Crystal, Space group, Theory, Remark, Formation energy [eV atom⁻¹], measured
Ga6Sb4AsP, Cm, r²SCAN+D3(BJ)-ATM, doubtful: it includes the strain energy of another functional's geometry, -0.28, -
HfTiO4, P2/c, PBEsol, -, -3.37, "HfTiO4 (orthorhombic alpha-PbO2 type, disordered, Pbcn): formation enthalpy -2034 kJ/mol (powder, 298 K, oxide-melt solution calorimetry with tabulated oxide enthalpies)"
alpha-Ga2O3, R-3c, SCAN, doubtful: it includes the strain energy of another functional's geometry, -2.09, "Ga2O3 (C2/m): formation enthalpy -259.9 kcal/mol, or -2.254 eV/atom (298 K)"
PdPtAs4, P21/c, optB88-vdW, doubtful: it includes the strain energy of another functional's geometry, -0.38, -
LaNi4Pt, Cmmm, PBE, -, -0.44, -
Ti2TaNbSi8, Pm, PBEsol, -, -0.55, -
Hf2TiVN4, Cmmm, PET-OMat-S (machine-learned potential), -, -1.58, -
AuCu3-type LaPb3, -, LDA, -, -0.54, "formation enthalpy -49.18 kcal/mol (AuCu3 type, 298 K, DTA)"